First-principles data

SrCaMg4 [P63mc], Cd substituting for Mg (site 2 of 2), 12.5% Cd by DFT-PBEsol -> lattice constant a 6.268 Å, lattice constant c 9.967 Å, mean distance from the doped site to its 6 nearest neighbours 3.046 Å, change in volume per atom -2.564 %
IrO$_2$ [P4$_2$/mnm], Ta$_{\mathrm{Ir}}$, 1 of 8 replaced by DFT-PBEsol -> lattice constant a 4.535 Å, lattice constant c 3.149 Å, mean distance from the doped site to its 6 nearest neighbours 1.980 Å, change in volume per atom 1.725 %
Co$_2$B [I4/mcm], Pd$_{\mathrm{Co}}$, dopant: Pd, 6.25% by DFT-PBEsol -> lattice constant a 4.942 Å, lattice constant c 4.232 Å, mean distance from the doped site to its 15 nearest neighbours 2.505 Å, change in volume per atom 2.617 %
Pb$_3$Sn$_2$Se$_4$Te [I4mm] by DFT (LDA) -> lattice constant a 4.288 Å, lattice constant c 30.23 Å
In2Al5 [R-3m] by DFT-PBE -> lattice constant a 3.079 Å, lattice constant c 50.71 Å, density 4.362 g/cm³, mean distance to the nearest neighbour 2.891 Å, shortest distance between two atoms 2.815 Å
Al$_2$GaIn$_3$N$_6$ [P3m1] by DFT-PBEsol -> lattice constant a 3.330 Å, lattice constant c 16.34 Å
chalcopyrite CuGaSe2 [I-42d] by DFT-PBEsol -> lattice constant a 5.569 Å, lattice constant c 11.07 Å [experimental value: a = 5.618 Å]
InOBr [Pmmn] by PBE+D3(BJ) -> lattice constant a 3.656 Å, lattice constant b 4.083 Å, lattice constant c 8.695 Å [experimental value: a = 3.611 Å (quoted from ICSD 24059, on the paper's own axes)]
ordered Ga$_{0.75}$Al$_{0.25}$Sb [R3m] by DFT-r2SCAN -> lattice constant a 4.349 Å, lattice constant c 42.54 Å
InTe [P6$_3$/mmc], Zn$_{\mathrm{In}}$, 1 of 16 replaced by PBE+D3(BJ) -> lattice constant a 4.312 Å, lattice constant c 17.41 Å, mean distance from the doped site to its 4 nearest neighbours 2.658 Å, change in volume per atom -1.768 %
VMoS$_4$ [P-6m2], Sb$_{\mathrm{V}}$, 1 of 4 replaced by PBE+D3(BJ) -> lattice constant a 3.207 Å, lattice constant c 11.82 Å, mean distance from the doped site to its 6 nearest neighbours 2.537 Å, change in volume per atom 4.193 %
Si$_2$CGe [P3m1], P$_{\mathrm{Ge}}$, dopant: P, 11.1% by DFT-PBEsol -> lattice constant a 3.417 Å, lattice constant c 5.922 Å, mean distance from the doped site to its 4 nearest neighbours 2.247 Å, change in volume per atom -0.796 %
NiFeB$_2$ [Amm2], Cu$_{\mathrm{Ni}}$, 1 of 6 replaced by DFT-PBE -> lattice constant a 2.994 Å, lattice constant b 2.931 Å, lattice constant c 7.370 Å, mean distance from the doped site to its 7 nearest neighbours 2.199 Å, change in volume per atom 0.870 %
InAlGaN$_3$ [P3m1] by DFT-PBEsol -> lattice constant a 3.046 Å, lattice constant c 7.530 Å, density 6.961 g/cm³, mean distance to the nearest neighbour 2.124 Å, shortest distance between two atoms 2.076 Å
Ti$_5$HfC$_3$N$_3$ [Pm] by DFT-PBE -> lattice constant a 5.332 Å, lattice constant b 3.076 Å, lattice constant c 7.529 Å
TlGaSeTe [R3m] by PBE+D3(BJ) -> lattice constant a 4.091 Å, lattice constant c 24.57 Å, density 6.726 g/cm³, mean distance to the nearest neighbour 2.664 Å, mean spacing of the layers 8.188 Å
TiZrHfN$_3$ [P3m1], Bi$_{\mathrm{Zr}}$, 1 of 4 replaced by DFT-PBE -> lattice constant a 3.204 Å, lattice constant c 7.803 Å, mean distance from the doped site to its 6 nearest neighbours 2.415 Å, change in volume per atom 3.452 %
Al$_2$YN$_3$ [P-3m1] by DFT-PBE -> lattice constant a 3.106 Å, lattice constant c 7.553 Å
Mg2CdZnO4 [Cm] by DFT-r2SCAN -> lattice constant a 12.10 Å, lattice constant b 3.329 Å, lattice constant c 5.798 Å
HfZr5N6 [C2/m], C substituting for N (next to 6 Zr), 16.7% C by DFT-r2SCAN -> lattice constant a 16.89 Å, lattice constant b 3.249 Å, lattice constant c 5.639 Å, mean distance from the doped site to its 6 nearest neighbours 2.285 Å, change in volume per atom 1.479 %
Cr2SeTe [P-3m1] by DFT-PBE -> lattice constant a 3.954 Å, lattice constant c 12.61 Å
MnS [R-3m] by DFT-PBEsol -> lattice constant a 3.582 Å, lattice constant c 8.657 Å
α-WB [I4$_1$/amd], Ta$_{\mathrm{W}}$, dopant: Ta, 5% by DFT (LDA) -> lattice constant a 3.103 Å, lattice constant c 16.81 Å, mean distance from the doped site to its 7 nearest neighbours 2.346 Å, change in volume per atom 0.338 %
Zn$_3$Cd$_2$S$_3$Te$_2$ [R3m], Cl$_{\mathrm{Te}}$ (site 2 of 2), 1 of 8 replaced by DFT-r2SCAN -> lattice constant a 4.151 Å, lattice constant c 51.04 Å, mean distance from the doped site to its 4 nearest neighbours 2.691 Å, change in volume per atom -0.001 %